First-principles data

triclinic Sn3Si2GeS12 (P1, #1) | SevenNet-0 (machine-learned potential) | formation energy: -0.4 eV per atom
Ta2Nb2C3Si (R3m), +1.5% uniaxial strain along [0001], other dimensions held | DFT (LDA) | avg. NN distance r_NN: 2.254 Å | shortest center-to-vertex distance in the Si coordination polyhedron: 2.816 Å | maximum first-shell Si–neighbour separation r_max: 3.105 Å
WSe3 (P4/ncc), -1% biaxial strain in the (001) plane | GFN1-xTB (tight binding) (remark: doubtful: it relaxed to a cell whose proportions differ from the given one's by over 8%) | hole effective mass m_h* harmonically averaged over directions: 1.110 m_e | energy relative to the unstrained structure: 1.750 meV atom⁻¹ | mean in-plane normal stress in the tension-positive convention: -1.062 GPa
trigonal Co2NiCu2 (P3m1, #156), [0001] axis strained uniaxially by +1.5% | EAM (force field) | energy relative to the unstrained structure: 1.912 meV atom⁻¹ | uniaxial stress (tension positive): 3.558 GPa
Pb2TiSiO6 (P4/mmm) | mBJ | hole effective mass m_h* harmonically averaged over directions: 0.515 m_e
beta-GaSe (P63/mmc, #194), -1.2% isotropic strain within the (0001) plane | PBE+D3(BJ) | calculated minimum vertical band gap: 1.124 eV [observed: unstrained GaSe (P63/mmc): smallest direct gap 1.97 eV (powder, diffuse reflectance)]
W2SeTe3, sheet, -0.75% biaxial strain in its plane | DFT-PBEsol | energy relative to the unstrained structure: 2.016 meV atom⁻¹ | mean in-plane 2D stress (positive = tensile): -1.118 N/m
Fe5Co4Pt (P4/mmm) | EAM (force field) (remark: doubtful: it relaxed to a cell whose proportions differ from the given one's by over 8%) | stiffness matrix element C44: 128.0 GPa | ν (Hill average): 0.339 | polycrystalline longitudinal elastic wave velocity v_l: 5.423 km/s | v_t (polycrystal): 2.678 km/s | elastic-constant Debye temperature T_D: 396.8 K
Mg3O2S (P-3m1) | DFT-PBE | m_e*: 0.28 m_e
ScNbS4 (I-4m2), at 3 GPa | DFT-PBEsol | atomic volume: 20 Å³/atom
3R-WS2 | rev-vdW-DF2 | unit cell dimension a: 3.172 Å | unit-cell parameter c: 18.54 Å | ρ_calc: 7.643 g cm⁻³ | avg. NN distance r_NN: 2.416 Å | minimum pair distance r_min around W sites: 2.416 Å [observed: a = 3.158, c = 18.49 Å (3R), density 7.73 g/cm³ (3R)]
rutile TiO2 (P42/mnm), +1% biaxial strain in the (001) plane | Buckingham (force field) | energy relative to the unstrained structure: 2.800 meV atom⁻¹ | mean in-plane normal stress in the tension-positive convention: 4.370 GPa
monoclinic ordered Zr0.5Ti0.5O2 (P2/c, #13), -2.4% isotropic strain within the (001) plane | PET-OMat-S (machine-learned potential) | energy relative to the unstrained structure: 11.72 meV atom⁻¹ | mean in-plane normal stress in the tension-positive convention: -5.990 GPa
CsCl-type NiMn | DFT-PBE | density of states within about 0.4 eV of the Fermi energy: 0.895 states/eV per atom | largest local spin magnetic moment μ_spin: 3.145 Bohr magnetons
1T-PtSe2 | vdW-DF-C09 (remark: doubtful) | density of states within about 0.2 eV of the Fermi energy: 0.231 states/eV per atom | mean Fermi velocity ⟨v_F⟩: 3.937 10⁵ m/s
tetragonal GeSc2Se2Te2 (I-4m2, #119), [100] axis strained uniaxially by +3% | PET-OMAD-S (machine-learned potential) | energy relative to the unstrained structure: 8.626 meV atom⁻¹ | uniaxial stress (tension positive): 3.389 GPa
B2 NiGa (Pm-3m, #221), -1% isotropic strain within the (110) plane | SevenNet-0 (machine-learned potential) | energy relative to the unstrained structure: 1.347 meV atom⁻¹ | mean in-plane normal stress in the tension-positive convention: -1.810 GPa
monoclinic Hf4PtCd (C2/m, #12) | DFT-PBE | atomic volume: 21 Å³/atom
rhombohedral Al2B3N5 (R3m, #160), [0001] axis strained uniaxially by +1.5% | DFT-PBE | hole effective mass m_h* harmonically averaged over directions: 1.053 m_e
orthorhombic ZrTiSiGe (Pmmm, #47) | DFT-PBE | density of states within about 0.2 eV of the Fermi energy: 0.520 states/eV per atom | mean Fermi velocity ⟨v_F⟩: 4.042 10⁵ m/s
rhombohedral MgHg4S4Se (R3m, #160) | PET-OMat-S (machine-learned potential) | modulus of rigidity (Hill average): 16.26 GPa | VRH Young's modulus: 43.84 GPa | stiffness matrix element C11: 70.81 GPa | stiffness matrix element C12: 39.61 GPa | stiffness matrix element C13: 32.92 GPa | stiffness matrix element C33: 80.94 GPa
perovskite RbMnF3 (Pm-3m, #221) | TPSS (remark: doubtful) | hole effective mass m_h* harmonically averaged over directions: 3.140 m_e
orthorhombic ZrW3Si2Ge2 (Pmm2, #25) | DFT-PBEsol | density of states within about 0.2 eV of the Fermi energy: 0.460 states/eV per atom
tetragonal ordered MgS0.5Se0.5 (P-4m2, #115), +3.6% biaxial strain parallel to (001), zero out-of-plane strain | HSE06@PBE | calculated E_gap: 3.4 eV
hexagonal Zr2P (P-62m, #189) | DFT-PBEsol | density of states within about 0.2 eV of the Fermi energy: 0.679 states/eV per atom
trigonal Ge2As2Te5 (P-3m1, #164), [11-20] axis strained uniaxially by +1% | rev-vdW-DF2 | energy relative to the unstrained structure: 0.579 meV atom⁻¹ | uniaxial stress (tension positive): 0.708 GPa
gamma-Ca2SiO4 (Pnma), +1% biaxial strain in the (100) plane | PET-OMat-S (machine-learned potential) | energy relative to the unstrained structure: 1.442 meV atom⁻¹ | mean in-plane normal stress in the tension-positive convention: 1.635 GPa
tetragonal SrPbNb2O6 (I-42m, #121) | DFT-PBE | formation energy: -2.4 eV per atom
trigonal Na6S5O (P3, #143), [1-100] axis strained uniaxially by +2% | DFT-PBEsol | energy relative to the unstrained structure: 1.008 meV atom⁻¹ | uniaxial stress (tension positive): 0.760 GPa
orthorhombic Ag6ZnSn (Pmm2, #25) | DFT-r2SCAN | unit cell dimension a: 4.720 Å | b lattice parameter: 5.926 Å | unit-cell parameter c: 5.056 Å | ρ_calc: 9.759 g cm⁻³ | avg. NN distance r_NN: 2.874 Å | shortest center-to-vertex distance in the Ag coordination polyhedron: 2.850 Å
monoclinic MgCd2ZnO4 (Pm, #6), uniaxially strained by +3% along [001], zero transverse strain | DFT-PBEsol | m_e*: 0.13 m_e
hexagonal CdIn2HfO6 (P-6m2, #187) | SevenNet-l3i5 (machine-learned potential) | stiffness matrix element C44: 38.25 GPa | ν (Hill average): 0.430